DFT results

Calculations on TaVO5 (010) (space group P21/m) (film 5.6 angstroms in thickness) with HSE06 yield a VBM depth below vacuum of 7.94 eV.
In the lab, HCu2PO5 (Pnnm) shows a formation enthalpy of -1384 kJ/mol (powder, 298.15 K, acid-solution calorimetry in 5 N HCl). With SevenNet-0+D3(BJ) (machine-learned potential), we obtain for HCu2PO5 (space group Pnnm) a formation energy per atom of -1.29 eV per atom.
Calculations on Li2TaNbO6 (space group R3) with LDA (remark: doubtful: it includes the strain energy of another functional's geometry) yield an E_mix (ref. LiNbO3 and LiTaO3, both R3c) of 1.459 meV per atom.
In the lab, AlSb (F-43m) shows a density of 4.28 g/cm³. With PBEsol, we obtain for AlSb (aluminium antimonide) (space group Cmcm) a cell parameter a of 5.598 angstrom, a length of lattice vector b of 6.322 angstrom, a cell length c of 5.182 angstrom, a crystallographic density D_x of 5.387 g cm⁻³, an avg. NN distance r_NN of 2.796 angstrom and a minimum atomic pair distance r_min of 2.796 angstrom.
As measured, GaTe (C2/m) has a bulk modulus of 36.1 GPa (high-pressure diffraction). Calculations on GaTe (gallium monotelluride) (space group I4/mcm) with PBEsol yield a bulk modulus of 32 GPa.
With WC, we obtain for a neutral Pt vacancy (site 1 of 3) in Pt3PdSi4 (space group Pm) (32-atom cell, from the pure elements) (remark: doubtful: it includes the strain energy of another functional's geometry) an energy of formation of 1.86 eV.
Calculations on SrGa2In2 (010) (space group Imm2) (film 9.8 angstroms in thickness) with PBE yield a DOS near E_F (about ±0.2 eV) of 0.436 states/eV per atom.
Calculations on Ga substituting for Ni (site 3 of 3) in Ni3TeO6 (space group R3) (1 in 12) with PBEsol yield a cell parameter a of 5.087 angstrom, a cell length c of 13.77 angstrom, a mean distance between the dopant and its 6 nearest neighbours of 2.022 angstrom and a ΔV_atom/V_atom of 0.906 %.
With rev-vdW-DF2, we obtain for zincblende SnGe (110) (H-capped slab of thickness 4.4 Å) a VBM depth below vacuum of 5.07 eV.
Calculations on rocksalt potassium hydride (001) (film 16.8 angstroms in thickness) with r²SCAN+D3(BJ) yield a VBM depth below vacuum of 4.03 eV.
With PBE, we obtain for a neutral hydrogen interstitial in Ge3Si3N8 (space group P-6) (28-atom cell, μ_i = μ_i(pure element)) an energy of formation of 2.88 eV.
Calculations on a slab model of the (100) surface of TaGa3 (roughly 10 angstroms thick) with optB86b-vdW yield a DOS near E_F (about ±0.2 eV) of 0.435 states/eV per atom.